First-principles data

Q: What does DFT (PBEsol) give for wurtzite aluminum phosphide in P63mc (+2% [11-20] uniaxial strain)?
A: The average volume per atom is 20.6 Å³ per atom.

Q: What does PET-OMat-S (machine-learned potential) give for CoPd3Ni2Si3 in I-4m2?
A: The average volume per atom is 14.5 Å³ per atom.

Q: What does DFT (PBEsol) give for t-hafnia (+1% [001] uniaxial strain)?
A: The average volume per atom is 11.0 Å³ per atom.
Experiment gives unstrained HfO2 (P21/c) a volume of 11.53 Å³/atom (diffraction).

Q: What does MACE-MPA-0 (machine-learned potential) give for Na2SrGeS4 in I-42m?
A: The average volume per atom is 24.4 Å³ per atom.
In experiments on Na2SrGeS4 (R3c), the volume is 23.15 Å³/atom (296 K, diffraction).

Task: estimate the rev-vdW-DF2 result for Hf2SSe2Te in P3m1 (at 0.5 GPa).
Answer: average volume per atom 25.0 Å³ per atom

Q: What does GFN1-xTB (tight binding) give for In2Ga3AlP6 in Cm (+1.5% [010] uniaxial strain)?
A: The average volume per atom is 23.4 Å³ per atom.

Task: estimate the DFT (PBEsol) result for ordered HgS0.5Se0.5 in P-4m2.
Answer: average volume per atom 27.2 Å³ per atom

Q: What does MACE-MPA-0 (machine-learned potential) give for NbTiN2 in P4/mmm (-1% biaxial strain in the (100) plane)?
A: The average volume per atom is 10.2 Å³ per atom.